Simulation summary

compound & symmetry & system & method & remark & result & experiment \\
\hline
Sc2AgSi2 & P4/mbm & - & BLYP & - & near-Fermi-level density of states (DOS, window half-width ≈ 0.4 eV) 0.512 states/eV per atom & - \\
Ca4IrO6 & R-3c & Mg substituting for Ca (6-fold site), 1 in 16 & r²SCAN & - & unit-cell parameter a 9.321 angstrom; c lattice constant 11.11 angstrom; avg. dopant–NN distance (6 neighbors) 2.168 angstrom; relative change in mean atomic volume -1.258 % & - \\
CaPtAl4 & P21/m & - & r2SCAN+SOC & - & near-Fermi-level density of states (DOS, window half-width ≈ 0.4 eV) 0.296 states/eV per atom & - \\
(001)-oriented TbNiAl2 surface & No. 63 & 3.4 Å thick film & r²SCAN & - & surface energy per unit area 1.8 J m-2 & - \\
ZnSnBi2 & I-42d & - & GGA-PBEsol & - & elastic stiffness coefficient c33 55.51 GPa; elastic stiffness coefficient c44 20.62 GPa; Poisson's ratio from the Hill-averaged bulk and shear moduli 0.326; longitudinal wave velocity of the polycrystalline aggregate 2.885 km s⁻¹; aggregate shear-wave velocity V_S 1.466 km s⁻¹; θ_D from elastic constants 150.8 K & - \\
YScMn2CSi2 & Cm & - & r2SCAN+rVV10 & - & mean atomic volume 15 A^3/atom & - \\
barium metatantalate (BaTa2O6) & No. 12 & - & HISS+SOC & - & calculated E_g (direct) 6.549 eV; reciprocal of the direction-averaged inverse hole effective mass 1.267 m0 & BaTa2O6 (tetragonal, P4/mbm): band gap = 3.8 eV \\
(11-20)-oriented CaPuO4 surface & No. 166 & 7.7 Å thick film & GGA-PBEsol & doubtful & near-Fermi-level density of states (DOS, window half-width ≈ 0.2 eV) 0.682 states/eV per atom; spin polarisation of the electronic states near the Fermi level 100 % & - \\
Sc3Pd2Ga4 & No. 174 & - & MS-PBEl & - & near-Fermi-level density of states (DOS, window half-width ≈ 0.4 eV) 0.369 states/eV per atom & - \\
AlB2-type HfB2 & P6/mmm & - & r²SCAN & - & unit-cell parameter a 3.136 angstrom; c lattice constant 3.481 angstrom; density 11.21 g cm⁻³; average nearest-neighbour interatomic distance 2.044 angstrom; separation of the closest pair of atoms 1.810 angstrom & a = 3.142, c = 3.476 Å, density = 11.2 g/cm³ (hexagonal, theoretical density) \\
vanadium(III) chloride (VCl3) & No. 12 & two-dimensional (2D) nanosheet, 2 monolayers & rVV10 & - & vacuum work function 6.1 eV & - \\
Nb4GaSb2 & No. 140 & - & PET-OMat-S (machine-learned potential) & - & elastic stiffness coefficient c44 68.13 GPa; Poisson's ratio from the Hill-averaged bulk and shear moduli 0.261; longitudinal wave velocity of the polycrystalline aggregate 5.099 km s⁻¹; aggregate shear-wave velocity V_S 2.899 km s⁻¹; θ_D from elastic constants 354.5 K & - \\